Computed values

r2SCAN+rVV10 run on Pb2Te3 in C2/c, (112) surface finished: surface energy per unit area = 0.4 J m-2
optB86b-vdW run on rhombohedral silver bismuth chloride (Ag3BiCl6) in R-3 finished: formation energy per atom = -0.8 eV per atom
r2SCAN run on gamma-Nb4N3, single germanium impurity atom finished: enthalpy of solution of Ge = 2.45 eV, heat of solution of germanium at its solubility limit = 3.13 eV, ΔV per Ge atom = 5.8 Å³
r2SCAN run on harmunite (calcium ferrite) finished: Wulff shape elongation = 1, Wulff shape flatness = 1.274, weighted surface energy of the Wulff shape = 1.15 J m-2, formation energy of a 5 nm nanoparticle = -2.043 eV per atom, degree of sphericity of the equilibrium crystal habit = 0.93
r2SCAN run on monoclinic barium palladium sulfide (BaPd2S4) in P2_1/m, (10-2) facet finished: surface energy per unit area = 0.7 J m-2
HSE06 run on monoclinic NaGeSbTe3 in Cm finished: computed minimum direct band gap = 0.74 eV, computed band gap including spin-orbit coupling = 0.50 eV
vdW-DF3-opt2 run on monoclinic Nb3Te4S2 in C2/m finished: formation energy per atom = -0.7 eV per atom
r2SCAN for the defects, against the other code's G0W0 band edges run on willemite (zinc silicate) finished: depth of the n-type pinning level below the G₀W₀ quasiparticle CBM = -0.27 eV
r2SCAN run on monoclinic zirconium nitride (Zr4N3) in C2/m, carbon interstitial finished: binding energy of a single interstitial C atom = 2.04 eV, effective volume of one added carbon atom = 1.8 Å³, change in the cell's net magnetic moment due to a single carbon interstitial = 0.00 μB
the study of a defect in DD-RSH-CAM (with r2SCAN's lattice and size correction) run on monoclinic hafnium oxide, bismuth substituting for hafnium finished: DD-RSH-CAM donor transition level below the conduction band minimum = 4.41 eV, DD-RSH-CAM acceptor ionisation energy of the defect, measured from the valence band edge = 2.46 eV, min(ET − EV, EC − ET) for the deepest defect level in DD-RSH-CAM = 2.46 eV
r2SCAN run on orthorhombic cesium lanthanum manganese selenide (CsLaMnSe3) in Cmcm finished: ρ_calc = 4.58 g/cc, energy above the convex hull of competing phases = 5 meV per atom, cohesive energy = 4.30 eV per atom
HSE06 run on monoclinic C6ON4 in P2_1/c finished: computed minimum direct band gap = 5.80 eV
r2SCAN run on Hf4GaC3 in P63/mmc finished: magnetic moment per atom = 0.0 Bohr magnetons per atom
r2SCAN+rVV10 run on cubic hafnium rhodium boride (HfRh3B) in Pm-3m finished: magnetic moment per atom = 0.0 Bohr magnetons per atom
G0W0 from r2SCAN run on monoclinic ordered SnSe0.75S0.25 in Pm, start: r²SCAN finished: minimum over k of Ec(k) − Ev(k) in r2SCAN-based G0W0 = 1.74 eV, direct QP gap minus fundamental QP gap (G_0W_0 from r2SCAN) = 0.39 eV; vs measured: SnSe0.75S0.25 (alloy, Pnma): band gap 0.99 eV (77 K)
r2SCAN run on monoclinic La2Pd2Al intermetallic in C2/c, (110) facet finished: WF = 2.3 eV